Simulation summary

At the r²SCAN level, NiPtSi (F-43m, No. 216) (lattice fixed to that of PtPdSi) shows a degree of spin polarisation around EF of 6.09 %.
At the PET-OMat-S (machine-learned potential) level, Co2TiGe (Fm-3m, No. 225) (+2% biaxial strain in (110), no Poisson relaxation) shows an E_strained − E_unstrained of 12.26 meV atom⁻¹ and a half-trace of the in-plane stress tensor (compression negative) of 7.571 GPa.
At the PET-OMAD-S (machine-learned potential) level, Sr4O3F2 (C2/m, No. 12) shows a minimum optical phonon frequency ω_min at the Γ point (imaginary modes negative) of 79.90 cm^-1, a mean phonon thermal conductivity κph at a temperature of 300 K of 3.628 W/(m K) and a κl,avg (300 K, no isotope scattering) of 3.633 W/(m K).
According to r²SCAN, RhNaSe2 (R-3m, No. 166) has a conduction-band effective mass of 0.31 mₑ.
At the PBEsol+SOC level, IrMn (Pmma, No. 51) shows a near-Fermi-level density of states (DOS, window half-width ≈ 0.4 eV) of 0.805 states/eV per atom, a highest spin moment of any atom of 1.628 μ_B and a maximum on-site orbital magnetic moment (absolute value) of 0.096 μ_B.
At the PET-OMAD-S (machine-learned potential) level, Zn2Cd2Se3Te (Cm, No. 8) shows a Hill-averaged shear modulus GH of 19.50 GPa, a VRH Young's modulus of 52.05 GPa, a Voigt-Reuss-Hill Poisson ratio ν_VRH of 0.334, an aggregate compressional wave velocity VP of 3.732 km/s, an isotropic aggregate VS of 1.862 km/s and an elastic-constant Debye temperature TD of 208.4 K.
According to DSH, rhombohedral BiFeO3 (R3c) (-1% biaxial strain in the (10-10) plane) has a computed minimum direct energy gap of 4.365 eV and a highest spin moment of any atom of 4.331 μ_B. As measured, BiFeO3 (R3c) has an ordered moment of 3.9 μB (for Fe, give or take 0.2, including the spin that spreads onto neighbouring oxygen, at 5 K, by inelastic neutron scattering, on a single crystal).
According to MACE-MPA-0 (machine-learned potential), CaCs2S2O8 (R-3m, No. 166) has a minimum optical phonon frequency ω_min at the Γ point (imaginary modes negative) of -53.81 cm^-1.
At the HSE06 level, L10 FeNi (+3% strain along [100], no Poisson relaxation) (remark: without LO-TO splitting) shows a top zone-centre optical mode of 242 cm^-1.
According to r2SCAN+D3(BJ), PtSnHfSe6 (R3, No. 146) (at a pressure of 1.5 GPa) has a minimum optical phonon frequency ω_min at the Γ point (imaginary modes negative) of 22.78 cm^-1.
At the LDA level, Sn2YMg (P4/mmm, No. 123) shows a near-Fermi-level density of states (DOS, window half-width ≈ 0.2 eV) of 0.455 states/eV per atom and a Fermi velocity averaged over the Fermi surface of 7.019 10⁵ m/s.
According to HSE06, LaY3O (P4/mmm) has an isotropic aggregate VS of 2.422 km/s and an elastic-constant Debye temperature TD of 271.6 K.
According to HSE06+D3(BJ), Mo2VWS8 (P-6m2, No. 187) has a highest spin moment of any atom of 1.015 μ_B.
According to PBEsol, Sc2LiO3H (Immm, No. 71) has a K0 of 168 GPa.
According to MS-B86bl, Ta3Ni (Pm-3n) (on the lattice of V3Ni) has a magnetic moment of 0.00 μB per atom.
According to PET-MAD-S 1.6 (machine-learned potential), Cs2CaMgSb2 (P-4m2) has a K0 of 19 GPa.